DFT results

Q: What does HISS give for tetragonal Zr4TiGa [P4/mmm, tetragonal]?
A: The theoretical band-gap energy is 0.00 eV.

Task: estimate the HSEsol result for trigonal LiTlS [P3m1, trigonal] ([0001], [1-100] shear strain component = +1.12%).
Answer: theoretical smallest direct gap 2.478 eV

Task: estimate the LDA result for monoclinic Cu2GaS3 [Cm, monoclinic].
Answer: mean density of states in a window of roughly ±0.4 eV centred on E_F 0.496 states/eV per atom

Q: What does HISS give for triclinic CaGe2O5 (under biaxial strain of +1% in the (100) plane)?
A: The theoretical band-gap energy is 5.76 eV.

Task: estimate the vdW-DF2 result for tetragonal ordered AlAs0.25Sb0.75 [I-42m, tetragonal].
Answer: average volume per atom 30.2 Å³/atom

Q: What does SevenNet-l3i5 (machine-learned potential) give for W2CoNi [Pmm2] (remark: without LO-TO splitting)?
A: The highest optical phonon frequency at Γ is 281 cm-1.

Q: What does MACE-MPA-0 (machine-learned potential) give for trigonal Ga4In2PSb5 [P3m1, trigonal]?
A: The formation energy is -0.13 eV per atom.

Q: What does LDA give for ZrMoTiTe6 [R3]?
A: The magnetic moment is 0.00 μ_B/atom.

Q: What does HSE give for LaTiZnGe2 [I-4m2]?
A: The mean density of states in a window of roughly ±0.2 eV centred on E_F is 0.238 states/eV per atom, the near-E_F spin polarization is 39.20 % and the largest on-site spin moment is 0.571 Bohr magnetons.

Task: estimate the GGA-PBEsol result for TaV2SiC4 [P3m1].
Answer: bulk modulus 215 GPa

Task: estimate the GGA-PBEsol result for trigonal BaSnSeO6 [P312, trigonal].
Answer: lowest optical-branch frequency at the BZ center (negative for an imaginary mode) 94.66 cm-1, direction-averaged optical dielectric constant 3.662, static refractive index n(0) averaged over directions 1.914 and birefringence n_∥ − n_⊥ relative to the optic axis -0.154

Task: estimate the HSE result for tetragonal ordered Sn0.375Si0.625 [I-42m, tetragonal].
Answer: lowest optical-branch frequency at the BZ center (negative for an imaginary mode) 82.58 cm-1

Task: estimate the MACE-MPA-0 (machine-learned potential) result for monoclinic In4Al2NAs5 [Pm, monoclinic] (remark: without LO-TO splitting).
Answer: highest optical phonon frequency at Γ 449 cm-1

Task: estimate the LDA result for hexagonal LaSeF [P-6m2, hexagonal].
Answer: lowest optical-branch frequency at the BZ center (negative for an imaginary mode) 135.6 cm-1

In the lab, unstrained HfN (Fm-3m) shows a volume of 11.53 Å³/atom (diffraction).
Task: estimate the OFR2 result for rock-salt HfN [Fm-3m, cubic] (+1.2% uniaxial deformation along [111]).
Answer: average volume per atom 11.4 Å³/atom

Task: estimate the HSE result for Ca2Li3Ga [Cm].
Answer: mean density of states in a window of roughly ±0.2 eV centred on E_F 0.458 states/eV per atom

Q: What does PBEsol+DMFT give for tetragonal ordered Fe3Sn0.5Si0.5 [P4/mmm, tetragonal]?
A: The maximum long-time d-shell magnetic moment in the paramagnetic phase is 2.382 Bohr magnetons and the largest instantaneous d-shell moment m_inst is 2.624 Bohr magnetons.

Q: What does HSE give for GaHBr [Immm]?
A: The theoretical band-gap energy is 2.81 eV.

Q: What does HSE12s give for Ni4CuAl3 [P4/mmm]?
A: The theoretical band-gap energy is 0.00 eV.

As measured, unstrained ZnSe (F-43m) has a static permittivity of 9.2 (300 K).
Q: What does GGA-PBEsol give for ZnSe (+3% uniaxial deformation along [001]) (remark: doubtful)?
A: The static k value is 10.5.

Q: What does GGA-PBEsol give for tetragonal ZrGeO4 [I4_1md, tetragonal] (fixed ZrPbO4 cell)?
A: The lowest optical-branch frequency at the BZ center (negative for an imaginary mode) is -226.5 cm-1.

Task: estimate the MS2 result for LiPtIn2 [Fm-3m].
Answer: average volume per atom 17.1 Å³/atom

Task: estimate the rVV10+SOC result for trigonal Zr3S2Se4 [P-3m1, trigonal] (under biaxial strain of -2% in the (0001) plane).
Answer: strain energy per atom 8.291 meV/atom and mean in-plane stress (negative in compression) -2.659 GPa

Q: What does LDA give for cubic Cd6Ga2N [Fm-3m, cubic]?
A: The average volume per atom is 18.2 Å³/atom.

Task: estimate the GGA-PBEsol result for monoclinic AcAg2BSe2S2 [C2, monoclinic].
Answer: theoretical band-gap energy 0.18 eV

Q: What does HSEsol give for orthorhombic In6P3As2Sb [Pmm2, orthorhombic]?
A: The electron effective mass is 0.05 m₀.

Q: What does HSE give for monoclinic Ba2Sr2AsSbI2 [P2/m, monoclinic] (remark: without LO-TO splitting)?
A: The highest optical phonon frequency at Γ is 140 cm-1.

Task: estimate the vdW-DF-cx result for rhombohedral In2Ga3AsBi4 [R3m, rhombohedral] (fixed In2Al3AsBi4 cell).
Answer: mean density of states in a window of roughly ±0.2 eV centred on E_F 0.171 states/eV per atom

Q: What does r²SCAN give for rhombohedral FrPtF6 [R-3m, rhombohedral] (under biaxial strain of +1% in the (0001) plane)?
A: The crystallographic density D_x is 5.747 g cm⁻³, the avg. NN distance r_NN is 2.073 Å, the shortest F–X distance (X in the first shell) is 1.900 Å and the longest F–X distance (X = first-shell neighbor) is 1.900 Å.

Q: What does GGA-PBEsol give for V5Mo2 [I4/mmm]?
A: The lowest optical-branch frequency at the BZ center (negative for an imaginary mode) is 46.90 cm-1.

Q: What does HSE give for cubic CrAl4 [Im-3m, cubic]?
A: The average volume per atom is 17.9 Å³/atom.

Q: What does DD-r2SCANH give for trigonal Sr2CN2F2 [P-3m1, trigonal]?
A: The theoretical band-gap energy is 6.88 eV.